Q: What does DD-r2SCANH give for LaSH (space group P-6m2)?
A: The calculated lowest direct bandgap is 3.821 eV.

Task: estimate the HISS+SOC result for ordered In$_{0.5}$Ga$_{2.5}$BP$_4$ (space group R3m) (in the InGa$_5$B$_2$As$_8$ lattice).
Answer: calculated lowest direct bandgap 1.040 eV

Q: What does HSE06 give for Cd$_2$ZnTe$_3$ (space group P3m1) (+1% (0001) biaxial strain, out-of-plane dimension fixed)?
A: The calculated lowest direct bandgap is 1.499 eV, the elastic strain energy is 1.940 meV per atom and the average in-plane stress (tensile positive) is 0.916 GPa.

Q: What does PBEsol give for Cd4MgS5 (space group I-4m2)?
A: The calculated lowest direct bandgap is 1.348 eV.

Q: What does r2SCAN give for Al$_3$BN$_4$ (space group R3m)?
A: The calculated lowest direct bandgap is 4.411 eV.

Q: What does DD-r2SCANH give for Cd3In2GaP3Se3 (space group Cm) (+1.6% biaxial strain in the (010) plane, other dimensions held)?
A: The calculated lowest direct bandgap is 1.392 eV.

Q: What does PBEsol+D3(BJ)+U give for ordered Mg$_{0.5}$Zn$_{0.5}$O (space group Cmmm) ((001) biaxial strain, ε = +1%)?
A: The calculated lowest direct bandgap is 2.422 eV.
In the lab, Mg0.5Zn0.5O (alloy, P63mc) shows a band gap of 4.5 eV (film).

Q: What does LAK give for Sc2Te3 (space group R-3c)?
A: The calculated lowest direct bandgap is 0.807 eV.